Computed values

gamma-CsPbI3 (space group Pnma), -1.6% uniaxial strain along [100] by r2SCAN (remark: without LO-TO splitting) → highest Γ-point phonon frequency 116 cm⁻¹
BaAuSn (space group P-6m2, No. 187) by WC (remark: without LO-TO splitting) → highest Γ-point phonon frequency 145 cm⁻¹
CsSr$_{2}$O$_{6}$I (space group R-3, No. 148) by LDA (remark: without LO-TO splitting) → highest Γ-point phonon frequency 664 cm⁻¹
MgCd$_{3}$Te$_{4}$ (space group P3m1, No. 156) by PBEsol (remark: without LO-TO splitting) → highest Γ-point phonon frequency 256 cm⁻¹
LaCoH6 (space group R-3m), -1.5% biaxial strain in the (0001) plane by PBEsol (remark: without LO-TO splitting) → highest Γ-point phonon frequency 1936 cm⁻¹
Ga$_{3}$AlN$_{2}$P$_{2}$ (space group Cmm2, No. 35) by r2SCAN (remark: doubtful: differences from other cells or methods may come from unequal k-meshes, smearings or other settings; without LO-TO splitting) → highest Γ-point phonon frequency 554 cm⁻¹
TiNbCr4 (space group F-43m) by r2SCAN (remark: without LO-TO splitting) → highest Γ-point phonon frequency 417 cm⁻¹
LaCdZnAl$_{2}$ (space group I-4m2, No. 119) by PET-MAD-S 1.6 (machine-learned potential) (remark: without LO-TO splitting) → highest Γ-point phonon frequency 365 cm⁻¹
Y$_{2}$Ag (space group I4/mcm, No. 140) by r2SCAN (remark: without LO-TO splitting) → highest Γ-point phonon frequency 131 cm⁻¹
La3CuSnSe7 (space group P63), -4.5% uniaxial strain along [11-20], other dimensions held by PBEsol (remark: without LO-TO splitting) → highest Γ-point phonon frequency 260 cm⁻¹
Zn2Al3InO8 (space group R-3m) by PBEsol (remark: without LO-TO splitting) → highest Γ-point phonon frequency 690 cm⁻¹
Co$_{4}$Ni (space group Immm, No. 71), +2.4% biaxial strain in the (100) plane by PBEsol (remark: without LO-TO splitting) → highest Γ-point phonon frequency 239 cm⁻¹
Ca$_{2}$IrO$_{3}$ (space group Immm, No. 71) by HSE06 (remark: without LO-TO splitting) → highest Γ-point phonon frequency 849 cm⁻¹
HfNbZn$_{2}$ (space group Fm-3m, No. 225) by WC (remark: without LO-TO splitting) → highest Γ-point phonon frequency 209 cm⁻¹
AlB$_{7}$N$_{8}$ (space group P3m1, No. 156), +1% biaxial strain in the (0001) plane by PBEsol (remark: without LO-TO splitting) → highest Γ-point phonon frequency 1250 cm⁻¹
Co$_{2}$C (space group Pnnm, No. 58), -1.2% uniaxial strain along [100] by r2SCAN (remark: without LO-TO splitting) → highest Γ-point phonon frequency 692 cm⁻¹
HfPt$_{6}$Si$_{4}$ (space group P-6m2, No. 187) by PET-OMat-S (machine-learned potential) (remark: without LO-TO splitting) → highest Γ-point phonon frequency 435 cm⁻¹
WAs (space group P4/nmm) by PBEsol (remark: without LO-TO splitting) → highest Γ-point phonon frequency 234 cm⁻¹
CaFeO$_{4}$ (space group I4$_{1}$/a, No. 88) by PBEsol (remark: without LO-TO splitting) → highest Γ-point phonon frequency 859 cm⁻¹
Pd$_{2}$PtSn (space group P4/mmm, No. 123) by r2SCAN (remark: without LO-TO splitting) → highest Γ-point phonon frequency 195 cm⁻¹
RbYS2 (space group P63/mmc), +1.5% biaxial strain in the (10-10) plane by PBEsol (remark: without LO-TO splitting) → highest Γ-point phonon frequency 303 cm⁻¹
CuHf$_{3}$N$_{4}$ (space group Pm-3m, No. 221) by HSE06 (remark: without LO-TO splitting) → highest Γ-point phonon frequency 566 cm⁻¹
SnSi$_{4}$Ge$_{5}$ (space group R3m, No. 160) by r2SCAN (remark: without LO-TO splitting) → highest Γ-point phonon frequency 407 cm⁻¹
FeSi-type PdAl by MEAM (force field) (remark: without LO-TO splitting) → highest Γ-point phonon frequency 312 cm⁻¹
MoAu$_{3}$ (space group Pmmn, No. 59) by PBEsol (remark: without LO-TO splitting) → highest Γ-point phonon frequency 185 cm⁻¹
YNi$_{4}$Sn (space group Cmmm, No. 65) by PBEsol (remark: without LO-TO splitting) → highest Γ-point phonon frequency 319 cm⁻¹
NbCoIrSi2 (space group I-4m2) by r2SCAN (remark: without LO-TO splitting) → highest Γ-point phonon frequency 581 cm⁻¹
MgZnAl (space group F-43m, No. 216) by AM05 (remark: without LO-TO splitting) → highest Γ-point phonon frequency 248 cm⁻¹
CsNbCl$_{6}$ (space group R-3, No. 148), at 4 GPa by HSE06 (remark: without LO-TO splitting) → highest Γ-point phonon frequency 388 cm⁻¹
InNbO$_{4}$ (space group Pnc2, No. 30), -2.4% biaxial strain in the (001) plane by r2SCAN+D3(BJ) (remark: without LO-TO splitting) → highest Γ-point phonon frequency 861 cm⁻¹ [measured: unstrained InNbO4 (P2/c): highest zone-centre phonon 817 cm⁻¹ (powder, Raman spectroscopy)]
Sb$_{2}$ScAlO$_{6}$ (space group R3m, No. 160), +2.25% shear strain between [1-100] and [0001] by r2SCAN (remark: without LO-TO splitting) → highest Γ-point phonon frequency 761 cm⁻¹
In$_{4}$PAsSb$_{2}$ (space group Pmm2, No. 25), at 6 GPa by PET-OMat-S (machine-learned potential) (remark: without LO-TO splitting) → highest Γ-point phonon frequency 311 cm⁻¹